Computed values

compound, space group, system, theory, remark, result, observed
Ge5Si7, No. 8, +1% biaxial strain in the (001) plane, GFN1-xTB (tight binding), doubtful: the gap is so narrow that the bands may be inverted, me* 0.30 m_0, -
hafnium silicate, No. 187, -, r2SCAN+rVV10, -, me* 0.65 m_0, -
CsKCl2, No. 63, -, HSE, -, "computed direct gap Eg,dir 5.734 eV", -
LaRu3Si2, P6/mmm, -, GGA-PBE, -, a-axis lattice constant 5.701 Å; lattice parameter c 3.593 Å; theoretical density 8.183 g/cm³; average nearest-neighbor distance ⟨dNN⟩ 2.579 Å; minimum first-shell distance around Ru 2.436 Å; longest Ru bond length in the first coordination shell 2.436 Å, "a = 5.676, c = 3.558 Å (powder XRD at room temperature)"
SrC2-II, C2/c, -3% uniaxial strain along [001], rSCAN, doubtful, harmonic average of the effective mass of holes over crystal directions 3.498 m_0, -
zinc blende aluminum phosphide, No. 216, -1% biaxial strain in the (001) plane, GGA-PBEsol, -, strain energy Es 1.641 meV per atom; mean in-plane normal stress in the tension-positive convention -1.299 GPa, -
Hf2ZrNbO8, No. 25, +1.2% uniaxial strain along [001], GGA-PBEsol, doubtful, density of states within about 0.4 eV of the Fermi energy 0.258 states/eV per atom, -
NiPt, R-3m, +4.5% shear strain between [0001] and [11-20], GGA-PBEsol, -, density of states within about 0.2 eV of the Fermi energy 1.444 states/eV per atom; mean magnitude of the group velocity on the Fermi surface 3.365 10⁵ m/s; DOS spin polarization near EF -65.69 %; largest local magnetic moment (spin contribution) 0.755 μB; strain energy Es 8.231 meV per atom; τ 4.414 GPa, "unstrained Ni0.5Pt0.5 (alloy, Fm-3m): ordered moment 0.28 μB (for Ni, magnetic diffuse neutron scattering)"
IrPt, No. 221, -, GGA-PBEsol, -, density of states within about 0.2 eV of the Fermi energy 1.485 states/eV per atom, -
MoReS4, P-6m2, -, LDA, -, density of states within about 0.2 eV of the Fermi energy 0.556 states/eV per atom, -
Nb2O5, P2/m, -, r²SCAN, -, formation energy -2.86 eV/atom, "formation enthalpy -454 kcal/mol (high-temperature form, 298 K)"
Ti3Si3N8, Pm, -, WC, doubtful, me* 1.25 m_0, -